We ran r²SCAN+rVV10 on B33 CoZr and found that its heat of formation is -0.2 eV atom⁻¹. Experimentally, CoZr (Pm-3m) has a formation enthalpy of -71.6 kJ/mol (298 K, direct synthesis calorimetry). We ran r²SCAN on VW8In (space group P4/nmm) and found that its heat of formation is 0.0 eV atom⁻¹. When W₃Mg₄TeO₁₆ (space group C2, No. 5) is calculated with HSE, the heat of formation is -2.2 eV atom⁻¹. When MoGe2 (space group Pnma) is calculated with r²SCAN, the heat of formation is -0.1 eV atom⁻¹. We ran r²SCAN+rVV10 on SrFr₂F₄ (space group Pbam, No. 55) and found that its heat of formation is -3.4 eV atom⁻¹. We ran r²SCAN on MgY₄I (space group P-6m2, No. 187) and found that its heat of formation is -0.3 eV atom⁻¹. We ran r²SCAN on ScLaS₃ (space group Pnma, No. 62) and found that its heat of formation is -2.4 eV atom⁻¹. When Pt2Sb3 (space group R-3) is calculated with r²SCAN, the heat of formation is -0.4 eV atom⁻¹. We ran r²SCAN+D4 on ThBiYTe₂ (space group R3m, No. 160) and found that its heat of formation is -1.2 eV atom⁻¹. We ran r²SCAN on Pt₇Co₂ (space group P6₃/mcm, No. 193) and found that its heat of formation is -0.1 eV atom⁻¹. When AlLuTeS₂ (space group R-3m, No. 166) is calculated with HSE06+D3, the heat of formation is -1.5 eV atom⁻¹. When Y6Zr6N11 (space group C2/m) is calculated with r²SCAN, the heat of formation is -1.9 eV atom⁻¹.